compound & space group & case & theory & volume [Å³ per atom] & lab value \\
\hline
TaNbCN & Cm & -3.6% axial strain in the [010] direction & DFT-PBEsol & 10.5 & - \\
ScIn2AlO6 & R3 & -2.4% biaxial strain in the (0001) plane & DFT-PBEsol & 11.0 & - \\
HfZr2TiO8 & Cmmm & -3% biaxial strain in the (001) plane & PET-MAD-S 1.6 (machine-learned potential) & 11.7 & - \\
Hf$_{2}$Al$_{3}$C$_{4}$ & P6$_{3}$/mmc & - & DFT-r2SCAN & 11.7 & - \\
ordered Ge$_{0.1}$Si$_{0.9}$ & R3m & biaxially strained by -1.5% in the (0001) plane & SevenNet-0 (machine-learned potential) & 20.3 & - \\
HfWN$_{2}$ & P$\bar{6}$m2 & -1.5% axial strain in the [1$\bar{1}$00] direction & DFT-r2SCAN & 11.0 & - \\
Ba3In2O5F2 & I4/mmm & - & DFT-PBEsol & 16.5 & - \\
ZrSn3S8 & R-3m & +1.5% biaxial strain in the (0001) plane & PET-OMat-S+D3(BJ) (machine-learned potential) & 23.5 & - \\
WNbS$_{3}$Se & P3m1 & - & PBE+D3(BJ) & 18.6 & - \\
WMo7N8 & P3m1 & - & PET-OMAD-S (machine-learned potential) & 9.8 & - \\
WTiS2Te2 & P3m1 & - & rVV10 & 23.0 & - \\
BaSrTi$_{2}$O$_{6}$ & I4mm & +1.5% axial strain in the [100] direction & PET-OMAD-S (machine-learned potential) & 12.3 & - \\
SrSc$_{2}$NbO$_{6}$ & P4/mmm & at a pressure of 3 GPa & MACE-MPA-0 (machine-learned potential) & 12.6 & - \\
Zr$_{2}$HfO$_{6}$ & I4/mmm & at a pressure of 6 GPa & DFT-PBEsol & 10.5 & - \\
RbPb$_{2}$I$_{5}$ & I4/mcm & at a pressure of 6 GPa & PET-MAD-S 1.6 (machine-learned potential) & 32.6 & - \\
Ru2Pt & P63/mmc & - & SevenNet-l3i5 (machine-learned potential) & 14.5 & - \\
InAu$_{2}$N & P4/mmm & - & RPBE & 24.7 & - \\
ordered Ga$_{0.75}$Al$_{0.25}$As & P3m1 & at a pressure of 4 GPa & PET-MAD-S 1.6 (machine-learned potential) & 21.7 & - \\
La$_{2}$Ti$_{2}$O$_{7}$ pyrochlore & - & biaxially strained by -1% in the (001) plane & DFT-r2SCAN & 12.7 & unstrained La2Ti2O7 (P21): volume 12.65 Å³/atom (diffraction) \\
PtNi$_{3}$GeSi$_{3}$ & Pm & - & DFT-PBEsol & 12.9 & - \\
rhombohedral Sb & - & - & DFT-PBE & 31.8 & volume 30.20 Å³/atom (diffraction) \\
ordered AlAs$_{0.5}$Sb$_{0.5}$ & C222 & -1.5% axial strain in the [100] direction & DFT-PBE & 26.7 & - \\
Li$_{7}$Sn$_{2}$ & Cmmm & +1.5% axial strain in the [010] direction & PET-OMAD-S (machine-learned potential) & 17.4 & unstrained Li7Sn2 (Cmmm): volume 17.84 Å³/atom (diffraction) \\
CdSnCl$_{4}$ & C2/m & - & rev-vdW-DF2 & 27.1 & - \\